In experiments on AlO(OH) (boehmite, Cmcm), the formation enthalpy is -990.4 kJ/mol (298.15 K). r2SCAN+D4 gives AlO(OH) [Pmn21] an E_f of -2.52 eV per atom.
As measured, CoSO4 (Pnma) has a formation enthalpy of -867.9 kJ/mol (298 K). r2SCAN+U predicts that β-CoSO4 has an E_f of -1.55 eV per atom.
r²SCAN predicts that Th2ReOs3 [R-3m, No. 166] has an E_f of -0.25 eV per atom.
r²SCAN predicts that Pd6Au2B [P-3m1, No. 164] has an E_f of -0.21 eV per atom.
r²SCAN gives LaCuAs2 [P4/nmm, No. 129] an E_f of -0.99 eV per atom.
r²SCAN gives spinel MnCr2S4 [Fd-3m, No. 227] an E_f of -1.11 eV per atom.
r²SCAN gives Na3LiBa [I4mm, No. 107] an E_f of 0.04 eV per atom.
r²SCAN predicts that SrPdAl2 [Cmcm, No. 63] has an E_f of -0.66 eV per atom.
r²SCAN predicts that LiMn2GaN [P4/mmm] has an E_f of -0.49 eV per atom.
In experiments on ZnMn2O4 (I41/amd), the formation enthalpy is -1337 kJ/mol (hetaerolite, 298.15 K). r2SCAN+U+rVV10 predicts that ZnMn2O4 [I41/amd, No. 141] has an E_f of -1.97 eV per atom.
r2SCAN+rVV10 predicts that Ba3S2 [Fddd, No. 70] has an E_f of -1.89 eV per atom.
r2SCAN+U predicts that Pb2CoWO6 [C2/m, No. 12] has an E_f of -1.71 eV per atom.
As measured, SrSi (Cmcm) has a formation enthalpy of -103.4 kJ/mol (powder, 298 K, Knudsen effusion mass spectrometry and weight loss). r²SCAN predicts that SrSi [Immm, No. 71] has an E_f of -0.50 eV per atom.
r2SCAN+U gives MgMnTi2O6 [R3, No. 146] an E_f of -3.04 eV per atom.
In the lab, MnO2 (P42/mnm) shows a formation enthalpy of -520 kJ/mol (298 K, Kubaschewski thermochemical tables). r²SCAN predicts that MnO2 [Fd-3m, No. 227] has an E_f of -1.93 eV per atom.
r²SCAN gives Nb2ZnSi [I4/mcm, No. 140] an E_f of -0.30 eV per atom.
r2SCAN+U gives FeNbV2O8 [P2/m, No. 10] an E_f of -2.44 eV per atom.
GGA-PBE predicts that HfGa4 [C2/m] (no spin) has an E_f of -0.27 eV per atom.
r²SCAN predicts that Ca3Cu2O4Cl2 [I4/mmm, No. 139] has an E_f of -2.23 eV per atom.
r2SCANh predicts that NaSnN [P63mc, No. 186] has an E_f of -0.16 eV per atom.
r²SCAN predicts that La3NiO6 [P2/m] has an E_f of -3.03 eV per atom.
r2SCAN+rVV10 predicts that Na3LaI3Br3 [R3] has an E_f of -1.74 eV per atom.
r²SCAN predicts that Ba2FeH6 [Fm-3m, No. 225] has an E_f of -0.54 eV per atom.
r²SCAN predicts that AcAl2Sn2 [I4/mmm] has an E_f of -0.24 eV per atom.